Simulation summary

crystal, symmetry, system, theory, remark, result, expt.
Li8PbO6, R-3, -, SevenNet-0+D3(BJ) (machine-learned potential), -, formation energy from the elements -1.83 eV/atom, -
bismite (Bi2O3), -, under biaxial strain of +3% in the (010) plane, DFT (PBEsol), -, orientationally averaged effective hole mass (harmonic average) 1.200 m0; strain-induced change in total energy 11.40 meV atom⁻¹; mean in-plane stress (negative in compression) 3.780 GPa, -
cubic BAs, F-43m, -, rev-vdW-DF2, -, K0 134 GPa, bulk modulus = 148 GPa (zinc blende)
rutile-type ZrO2, P4_2/mnm, under biaxial strain of +2.4% in the (001) plane, DFT (PBEsol), -, perpendicular strain ε⊥ along the (001) normal -1.428 %, -
ordered Sn0.5Ge2.5N4, Pm, under biaxial strain of +2.4% in the (001) plane, DFT (PBEsol), -, strain-induced change in total energy 11.61 meV atom⁻¹; mean in-plane stress (negative in compression) 6.021 GPa, -
ordered Sn0.75Si0.25C, P-43m, under biaxial strain of -1.2% in the (001) plane, DFT (PBE), -, static k value 13.4, -
Li2TiMoO6, P4/mmm, -, WC, doubtful, mean density of states in a window of roughly ±0.2 eV centred on EF 0.069 states/eV per atom, -
ordered Ga0.5In0.5N, Cm, -, DFT (PBE), doubtful: the gap is so narrow that the bands may be inverted, conduction-band effective mass 0.04 m0, -